{"formula": "CaLaAsTe", "sg": "R3m, rhombohedral", "case": "at the lattice parameters of CaLaAsSe", "xc": "DFT-HSE06", "theoretical Eg^dir [eV]": 1.787}
{"formula": "LuScGe2O7", "sg": "C2, monoclinic", "case": "at the lattice parameters of LaScGe2O7", "xc": "DFT-HSE06", "mean NN distance [Å]": 1.843, "average Lu-site bond length (6 nearest neighbors) [Å]": 2.310}
{"formula": "iridium tin selenide (IrSnSe4)", "sg": "C2/m, monoclinic", "xc": "HSE06+D3(BJ)", "lowest ω_opt(Γ) (< 0 if imaginary) [cm⁻¹]": 71.06}
{"formula": "TaIrCu2", "sg": "I4/mmm", "xc": "DFT-r2SCAN", "ab-plane electron-phonon resistivity at 300 K [micro-ohm cm]": 24.32, "phonon-limited electrical resistivity ρc at 300 K [micro-ohm cm]": 62.52, "electron-phonon coupling parameter": 0.806, "electron MFP at 300 K [nm]": 5.133}
{"formula": "K2TiCl2I4", "sg": "C2/m, monoclinic", "xc": "r2SCAN+D3(BJ)-ATM", "remark": "doubtful", "average electron effective mass [m_0]": 1.48}
{"formula": "Re3Al2Si4", "sg": "C2", "xc": "PET-MAD-S 1.6 (machine-learned potential)", "remark": "without LO-TO splitting", "highest optical phonon frequency at Γ [cm⁻¹]": 444}
{"formula": "3R-Lu2CCl2", "case": "at 3 gigapascals", "xc": "r2SCAN+D3(BJ)", "remark": "without LO-TO splitting", "highest optical phonon frequency at Γ [cm⁻¹]": 575}
{"formula": "FeCo2PtN", "sg": "P4/mmm", "xc": "TM", "average DOS within approximately ±0.2 eV of the Fermi level [states/eV per atom]": 0.592, "electron spin polarization in an energy window around EF [%]": -59.68, "maximum local spin moment [Bohr magnetons]": 2.742}
{"formula": "AgHgPTe4", "sg": "Pc, monoclinic", "xc": "r2SCAN+D3(BJ)-ATM", "remark": "doubtful", "average electronic part of the relative permittivity": 13.31, "orientationally averaged refractive index in the long-wavelength limit": 3.648}
{"formula": "LiIrS2", "sg": "P-3m1", "xc": "mBEEF", "theoretical Eg^dir [eV]": 1.703}
{"formula": "EuOH", "sg": "R-3m", "xc": "PET-OMat-S (machine-learned potential)", "average volume per atom [Å3/atom]": 14}
{"formula": "niobium platinum silicide (NbPtSi)", "sg": "P63mc, hexagonal", "case": "at the lattice parameters of HfPtSi", "xc": "DFT-r2SCAN", "average DOS within approximately ±0.2 eV of the Fermi level [states/eV per atom]": 0.967, "direction-averaged Drude plasma frequency [eV]": 3.121, "Drude ħω_p (ab-plane component) [eV]": 2.676, "unscreened plasma frequency along c [eV]": 3.860, "bulk resistivity × MFP, directional mean [10⁻¹⁶ Ω m²]": 13.32, "ab-plane ρ × λ [10⁻¹⁶ Ω m²]": 15.54}
{"formula": "barium nitride (BaN2)", "sg": "I4/mmm, tetragonal", "xc": "r2SCAN+rVV10", "average volume per atom [Å3/atom]": 18, "experiment": "BaN2 (C2/c): volume = 18.39 Å³/atom (295 K, diffraction)"}
{"formula": "Ge3O4", "sg": "P21/c, monoclinic", "case": "-0.75% strain applied along the [001] axis", "xc": "rVV10", "strain energy per atom [meV per atom]": 0.291, "stress along the uniaxial loading direction (positive for tension) [GPa]": -0.865}
{"formula": "Y2Ni2Te", "sg": "P-6m2", "xc": "SevenNet-0 (machine-learned potential)", "K0 [GPa]": 66}
{"formula": "CaCuIn2 intermetallic", "sg": "Cmcm, orthorhombic", "case": "at 1 gigapascals", "xc": "DFT-r2SCAN", "longest In–neighbour distance in the first coordination sphere [Å]": 3.476, "ΔV/V0 [%]": -1.679}
{"formula": "hexagonal CrSi2", "case": "under biaxial strain of -1.5% in the (0001) plane, other dimensions fixed", "xc": "WC", "theoretical Eg^dir [eV]": 0.606, "experiment": "unstrained CrSi2 (P6222): smallest direct gap = 0.67 eV (optical absorption)"}
{"formula": "lithium titanium fluoride (Li2TiF6)", "sg": "Fm-3m, cubic", "xc": "B3PW91", "theoretical electronic band gap [eV]": 7.4}
{"formula": "BiSbTe2I2", "sg": "Pm", "xc": "optB88-vdW", "K0 [GPa]": 21}
{"formula": "PbHg2ZnTe2S2", "sg": "Pmm2, orthorhombic", "xc": "PET-MAD-S 1.6+D3(BJ) (machine-learned potential)", "E_f [eV atom⁻¹]": -0.3}
{"formula": "BiSbSeTe2", "sg": "R-3m, rhombohedral", "xc": "DFT-HSE06", "average electron effective mass [m_0]": 0.10}
{"formula": "ZnIn4P4S", "sg": "R3m, rhombohedral", "xc": "MACE-MPA-0 (machine-learned potential)", "E_f [eV atom⁻¹]": -0.3}
{"formula": "CsCl-type RuSi", "case": "-1.2% strain applied along the [111] axis", "xc": "MS2", "average DOS within approximately ±0.2 eV of the Fermi level [states/eV per atom]": 0.116}
{"formula": "indium gallium nitride (InGa3N4)", "sg": "Pm, monoclinic", "xc": "DFT-HSE06", "average volume per atom [Å3/atom]": 12}